* tetragonal molybdenum monoboride, (100) biaxial strain, ε = -0.8%: DFT-HSE06 volume 10.0 Å³ per atom; vs measured: unstrained MoB (I41/amd): volume = 10.23 Å³/atom (diffraction)